First-principles data

According to PBEsol, hafnium dioxide (HfO2) (space group No. 29) (-1% uniaxial strain parallel to [100]) has a V/N of 11 A^3/atom. In the lab, unstrained HfO2 (P21/c) shows a volume of 11.53 Å³/atom (diffraction).

At the r2SCAN+rVV10 level, τ-MnAl (space group P4/mmm) shows a compression modulus of 119 GPa.

According to r²SCAN, TlAlSb2 (thallium aluminum antimonide) (space group No. 115) has a V/N of 33 A^3/atom.

At the PBE level, the Ho-Fe-Pb compound Ho2Fe15Pb2 (space group No. 166) shows an E_f of 0.1 eV per atom.

According to PBE, WSeO6 (space group No. 4) has a calculated energy band gap of 0.6 eV.

At the PBE level, ScInO3 (scandium indium oxide) (space group No. 194) shows a V/N of 13 A^3/atom.

At the PBEsol level, NaMnP (sodium manganese phosphide) (space group No. 129) shows an isotropic aggregate V_S of 3.039 km/s and a Debye temperature from elastic constants of 396.4 K.

According to PBE+U, Sr2NiGaF9 (strontium nickel gallium fluoride) (space group No. 4) has a V/N of 14 A^3/atom.

According to r2SCAN0, Pb2HgSTe2 (space group P3m1) has a calculated direct band gap of 2.127 eV.

At the PBE level, Ti6AlSiC4 (space group No. 187) shows a V/N of 12 A^3/atom.

At the PBEsol level, Ga2Al4AsPSb4 (space group No. 156) (biaxial ε_∥ = -2.4%, (0001) plane) (remark: doubtful: it includes the strain energy of another functional's geometry) shows an elastic strain energy of -0.280 meV/atom.

According to r²SCAN, Ba2SnTiO6 (barium tin titanium oxide) (space group No. 99) (under +1.5% shear between [001] and [100]) has an effective mass of electrons of 0.52 m_0.